| Crystal | Space group | System | Theory | Remark | Result | experimental value |
|---|---|---|---|---|---|---|
| KO3Br | R3m | under biaxial strain of +3.6% in the (0001) plane | PET-OMat-S (machine-learned potential) | doubtful: it relaxed to a cell whose proportions differ from the given one's by over 8% | elastic strain energy 5.285 meV/atom; mean in-plane normal stress in the tension-positive convention 1.166 GPa | - |
| Ta2VWC2 | P3m1 | - | PBEsol | - | V/N 12.6 Å3/atom | - |
| wurtzite BeTe | - | - | PBEsol | - | calculated density 5.137 g cm⁻³; mean NN distance 2.427 Å; unit cell dimension a 3.953 Å; length of lattice vector c 6.528 Å; mean Be-site bond distance (CN = 4) 2.430 Å | BeTe (zincblende, F-43m): density 5.09 g/cm³ (calculated density) |
| cubic BAs | - | under biaxial strain of -0.8% in the (111) plane | MS2 | - | V/N 13.4 Å3/atom | unstrained BAs (F-43m): volume 13.63 Å³/atom (diffraction) |
| cubic BN | - | under biaxial strain of +2% in the (111) plane | PBEsol | - | Poisson's ratio (Voigt–Reuss–Hill average) 0.103; longitudinal sound speed in the polycrystalline material 15.55 km s⁻¹; transverse elastic wave velocity in the polycrystal 10.34 km s⁻¹; elastic-constant Debye temperature TD 1844 K | BN (cubic, F-43m): Poisson's ratio 0.121 (298 K, isotropic aggregate average from single-crystal elastic constants); unstrained BN (cubic, F-43m): longitudinal speed of sound 16365 m/s, or 16.365 km/s (polycrystal, sintered single-phase compact); unstrained BN (zinc blende, F-43m): transverse speed of sound 11200 m/s (orientational average, inelastic X-ray scattering); unstrained BN (zincblende, F-43m): Debye temperature 1700 K |
| cubic Laves phase Pt2Y | - | - | PBEsol | - | density of states N(E) averaged over approximately EF ± 0.2 eV 0.564 states/eV per atom; direction-averaged ωp 3.725 eV; ⟨ρλ⟩ (orientational average) 16.86 10⁻¹⁶ Ω m² | - |
| WMoCa2O8 | I-4 | - | r2SCAN | doubtful | electron effective mass 4.47 m_e | - |
| B3 BeSe | - | - | PW91 | - | directionally averaged hole effective mass (harmonic mean) 0.360 m_e | - |